{"formula": "RhPd₃", "sg": "Pmmn, #59", "case": "lattice parameters set to RhNi₃ values", "xc": "MS-B86bl", "density of states within about 0.2 eV of the Fermi level [states/eV per atom]": 1.603}
{"formula": "Ni₅SnSb", "sg": "P4/mmm, #123", "xc": "r2SCAN", "density of states within about 0.2 eV of the Fermi level [states/eV per atom]": 0.524}
{"formula": "L12 Fe₃Ga", "case": "+2% strain along the [110] axis, no transverse cell relaxation", "xc": "LDA", "density of states within about 0.2 eV of the Fermi level [states/eV per atom]": 0.625, "mean Fermi velocity [10⁵ m/s]": 2.462, "spin polarisation near the Fermi level [%]": -9.08, "largest spin moment on one atom [μB]": 2.327, "lab value": "unstrained Fe3Ga (Fm-3m): ordered moment 1.7 μB (for Fe)"}
{"formula": "ScPdSn", "sg": "P6̄2m, #189", "case": "uniaxial strain ε = +2% along [0001]", "xc": "LAK", "density of states within about 0.2 eV of the Fermi level [states/eV per atom]": 0.321}
{"formula": "ZrNbO4", "sg": "I-4m2", "xc": "r2SCAN", "density of states within about 0.2 eV of the Fermi level [states/eV per atom]": 0.773}
{"formula": "Ta₈Re", "sg": "I4/mmm, #139", "xc": "r2SCAN", "density of states within about 0.2 eV of the Fermi level [states/eV per atom]": 0.959}
{"formula": "rutile CuF₂", "sg": "P4₂/mnm, #136", "xc": "PBEsol", "density of states within about 0.2 eV of the Fermi level [states/eV per atom]": 1.067}
{"formula": "Ti₃Fe₄Ga", "sg": "P4/mmm, #123", "case": "under biaxial strain of +3% in the (001) plane", "xc": "TM", "remark": "doubtful", "density of states within about 0.2 eV of the Fermi level [states/eV per atom]": 0.607}
{"formula": "VW8", "sg": "I4/mmm", "case": "+5.4% shear strain between [100] and [001]", "xc": "r2SCAN", "density of states within about 0.2 eV of the Fermi level [states/eV per atom]": 0.372, "energy relative to the unstrained cell [meV/atom]": 19.39, "shear stress [GPa]": 7.394}
{"formula": "A15 Cr₃Rh", "sg": "Pm3̄n, #223", "xc": "HISS", "density of states within about 0.2 eV of the Fermi level [states/eV per atom]": 0.742}
{"formula": "Co4PtRh3", "sg": "R3m", "case": "at 10 GPa", "xc": "PBEsol", "density of states within about 0.2 eV of the Fermi level [states/eV per atom]": 1.229, "spin polarisation near the Fermi level [%]": -16.04, "largest spin moment on one atom [μB]": 1.758}
{"formula": "Y3Si7", "sg": "Cmmm", "case": "on the lattice of Y3Ge7", "xc": "PBEsol", "density of states within about 0.2 eV of the Fermi level [states/eV per atom]": 0.409}
{"formula": "BiNiO3", "sg": "R-3c", "xc": "TM", "density of states within about 0.2 eV of the Fermi level [states/eV per atom]": 0.397}
{"formula": "ordered GaAs₀.₇₅Sb₀.₂₅", "sg": "R3m, #160", "case": "lattice parameters set to In₄As₃Sb values", "xc": "r2SCAN", "density of states within about 0.2 eV of the Fermi level [states/eV per atom]": 0.039}
{"formula": "Y₂Pb", "sg": "P4/nmm, #129", "case": "lattice parameters set to Y₂Sb values", "xc": "r2SCAN", "density of states within about 0.2 eV of the Fermi level [states/eV per atom]": 0.513, "shear modulus (Hill average) [GPa]": 42.13, "Young's modulus (Hill average) [GPa]": 105.2, "elastic constant C11 [GPa]": 105.9, "elastic constant C12 [GPa]": 54.49, "elastic constant C13 [GPa]": 38.22}
{"formula": "Sc₅GaTe₄", "sg": "I4/m, #87", "case": "at 0.5 GPa", "xc": "PBEsol", "density of states within about 0.2 eV of the Fermi level [states/eV per atom]": 0.490}
{"formula": "PtCoO₂", "sg": "R3̄m, #166", "xc": "PBEsol", "density of states within about 0.2 eV of the Fermi level [states/eV per atom]": 0.176, "mean Fermi velocity [10⁵ m/s]": 6.277}
{"formula": "Ni₂Se", "sg": "Cmcm, #63", "case": "uniaxial strain ε = +2% along [001]", "xc": "rVV10", "density of states within about 0.2 eV of the Fermi level [states/eV per atom]": 1.216, "energy relative to the unstrained cell [meV/atom]": 1.656, "uniaxial stress, positive in tension [GPa]": 1.668}
{"formula": "Ge₂MnTe₄", "sg": "R3̄m, #166", "xc": "r2SCAN", "density of states within about 0.2 eV of the Fermi level [states/eV per atom]": 0.417, "spin polarisation near the Fermi level [%]": 59.48, "largest spin moment on one atom [μB]": 3.895}
{"formula": "MnCuZn₆", "sg": "P4/mmm, #123", "xc": "r2SCAN", "density of states within about 0.2 eV of the Fermi level [states/eV per atom]": 0.252, "spin polarisation near the Fermi level [%]": -25.80, "largest spin moment on one atom [μB]": 3.703}
{"formula": "MnNi₅", "sg": "Cmmm, #65", "xc": "PBEsol", "density of states within about 0.2 eV of the Fermi level [states/eV per atom]": 1.177, "spin polarisation near the Fermi level [%]": -20.14, "largest spin moment on one atom [μB]": 3.071, "magnetocrystalline anisotropy (positive for an easy axis) [meV/atom]": 0.013, "magnetocrystalline anisotropy per volume (positive for an easy axis) [MJ/m³]": 0.191, "orbital moment of the most magnetic element [μB]": 0.012}
{"formula": "Ti₂Co₄GaAl", "sg": "P4/mmm, #123", "xc": "SCAN", "density of states within about 0.2 eV of the Fermi level [states/eV per atom]": 0.286, "spin polarisation near the Fermi level [%]": 91.25, "largest spin moment on one atom [μB]": 0.888}
{"formula": "A15 Nb3Al", "sg": "Pm-3n", "case": "at 3 GPa", "xc": "r²SCAN+SOC", "density of states within about 0.2 eV of the Fermi level [states/eV per atom]": 1.448}
{"formula": "PtIr₃Ge₂", "sg": "P6̄m2, #187", "xc": "r2SCAN", "density of states within about 0.2 eV of the Fermi level [states/eV per atom]": 0.384}
{"formula": "Ni₄AgAl₅", "sg": "P4/mmm, #123", "xc": "HSE06", "remark": "doubtful", "density of states within about 0.2 eV of the Fermi level [states/eV per atom]": 0.235}
{"formula": "TiCu₅", "sg": "F4̄3m, #216", "case": "uniaxial strain ε = +1% along [110]", "xc": "r²SCAN+D3(BJ)", "density of states within about 0.2 eV of the Fermi level [states/eV per atom]": 0.664, "energy relative to the unstrained cell [meV/atom]": 0.754, "uniaxial stress, positive in tension [GPa]": 1.968}
{"formula": "Ni₄In₃Sn₂Sb", "sg": "P3m1, #156", "xc": "r²SCAN-L", "density of states within about 0.2 eV of the Fermi level [states/eV per atom]": 0.391}
{"formula": "Sn₂VSe₅S", "sg": "Cm, #8", "xc": "PBEsol+SOC", "density of states within about 0.2 eV of the Fermi level [states/eV per atom]": 0.513, "largest spin moment on one atom [μB]": 1.113, "largest orbital moment on one atom, in size [μB]": 0.029}
{"formula": "HfNb₂MoC₄", "sg": "C2/m, #12", "case": "uniaxial strain ε = +0.75% along [001]", "xc": "LAK", "density of states within about 0.2 eV of the Fermi level [states/eV per atom]": 0.400}
{"formula": "PbHgSeTe", "sg": "P4mm, #99", "xc": "LDA", "remark": "doubtful", "density of states within about 0.2 eV of the Fermi level [states/eV per atom]": 0.486}
{"formula": "Mg₄ZnGa", "sg": "P4/mmm, #123", "case": "uniaxial strain ε = +3% along [100]", "xc": "r2SCAN", "density of states within about 0.2 eV of the Fermi level [states/eV per atom]": 0.334, "uniaxial stress, positive in tension [GPa]": 1.353}
{"formula": "Mg₄RuAg₃", "sg": "P4/mmm, #123", "xc": "revTPSS", "density of states within about 0.2 eV of the Fermi level [states/eV per atom]": 0.565}